Calculations on orthorhombic HfO4Sn [Cmmm] ((010)-plane biaxial strain: +0.8%) with PET-OMat-S (machine-learned potential) yield a volume of 13 Å³/atom. Calculations on W3TaSi8 [Immm] with DFT-PBEsol yield a volume of 14 Å³/atom. Calculations on rhombohedral ordered In0.25Ga0.5Al0.25Sb [R3m] with DFT-PBEsol yield a volume of 30 Å³/atom. With DFT (LDA), we obtain for tetragonal Sb2SrZn2 [P-4m2] a volume of 25 Å³/atom. Measurements on Sb2SrZn2 (P-3m1) find a volume of 27.06 Å³/atom (diffraction). Calculations on chalcopyrite copper gallium diselenide [I-42d] with DFT-PBE yield a volume of 23 Å³/atom. When it is measured, the volume is 21.76 Å³/atom (293 K, diffraction). With rev-vdW-DF2, we obtain for hexagonal BrCu2P [P-6m2] a volume of 21 Å³/atom. With rev-vdW-DF2, we obtain for GaAlAsSb [Pmm2] a volume of 27 Å³/atom. With SevenNet-0 (machine-learned potential), we obtain for hexagonal Cu2H2Th [P6/mmm] a volume of 12 Å³/atom. Calculations on HfZr2TiO8 [Cm] (+0.75% uniaxial strain along [100]) with PET-OMat-S+D3(BJ) (machine-learned potential) yield a volume of 14 Å³/atom. With DFT-PBEsol, we obtain for orthorhombic N2VW [Imm2] a volume of 9 Å³/atom. With rVV10, we obtain for trigonal HfS2Se2Sn [P3m1] (-1.5% uniaxial strain parallel to [11-20]) a volume of 25 Å³/atom. Calculations on orthorhombic B3N2P [Imm2] (+1.6% uniaxial strain parallel to [100]) with GFN1-xTB (tight binding) yield a volume of 8 Å³/atom. With PET-OMat-S (machine-learned potential), we obtain for trigonal CoCuIn3 [P3m1] a volume of 19 Å³/atom. Calculations on cubic perovskite potassium tantalate with DFT-PBEsol yield a volume of 13 Å³/atom. Experimentally, KTaO3 (Pm-3m) has a volume of 12.69 Å³/atom (298 K, diffraction). Calculations on BAl3Sb4 [Amm2] with PET-MAD-S 1.6 (machine-learned potential) yield a volume of 27 Å³/atom. With GFN1-xTB (tight binding), we obtain for trigonal CSi3 [P3m1] a volume of 16 Å³/atom. Calculations on vacancy-ordered double perovskite cesium tin(IV) iodide with PET-MAD-S 1.6+D3(BJ) (machine-learned potential) yield a volume of 43 Å³/atom. Experiment gives it a volume of 43.67 Å³/atom (293 K, diffraction). Calculations on BaSrZr2O6 [Imm2] with DFT-PBEsol yield a volume of 14 Å³/atom. With MACE-MPA-0 (machine-learned potential), we obtain for GaAlSb2 [P3m1] a volume of 30 Å³/atom. Calculations on tetragonal O6SnSr2Ti [I4/m] ((001)-plane biaxial strain: +2.4%) with rigid-ion Morse (force field) (remark: doubtful) yield a volume of 13 Å³/atom. With MACE-MPA-0 (machine-learned potential), we obtain for orthorhombic ordered Ta0.6Nb0.4N [Amm2] a volume of 11 Å³/atom. Calculations on monoclinic BN2Sc [C2/m] ((001)-plane biaxial strain: -2.4%) with SevenNet-l3i5 (machine-learned potential) yield a volume of 9 Å³/atom. With DFT (r2SCAN), we obtain for cubic CdY [Pm-3m] a volume of 26 Å³/atom. In the lab, it shows a volume of 25.72 Å³/atom (diffraction). Calculations on tetragonal AsCu3Se4 [I-42m] with PET-OMat-S (machine-learned potential) yield a volume of 22 Å³/atom. With SevenNet-l3i5 (machine-learned potential), we obtain for hexagonal CsO9W3 [P6/mmm] (+1% uniaxial strain parallel to [0001]) a volume of 15 Å³/atom. Calculations on PtCoPd [Imm2] with DFT-PBEsol yield a volume of 14 Å³/atom. With GFN1-xTB (tight binding), we obtain for orthorhombic As3Ga2In [C222] a volume of 24 Å³/atom. Calculations on Pt3NiGe2Si2 [Pm] (+2.4% uniaxial strain along [001]) with PET-OMat-S (machine-learned potential) yield a volume of 15 Å³/atom. With MACE-MPA-0+D3(BJ) (machine-learned potential), we obtain for monoclinic ordered InP0.875As0.125 [Cm] a volume of 26 Å³/atom. Calculations on Cd6ZnS7 [I-4m2] (-2% biaxial strain in the (110) plane) with PET-OMat-S+D3(BJ) (machine-learned potential) yield a volume of 24 Å³/atom. Calculations on monoclinic AlInN3Sc [Cm] ((001)-plane biaxial strain: -1.2%) with DFT-PBEsol yield a volume of 13 Å³/atom. Calculations on rhombohedral ordered AgTa0.5Nb0.5O3 [R3] ((0001)-plane biaxial strain: -3%) with PET-MAD-S 1.6 (machine-learned potential) yield a volume of 12 Å³/atom.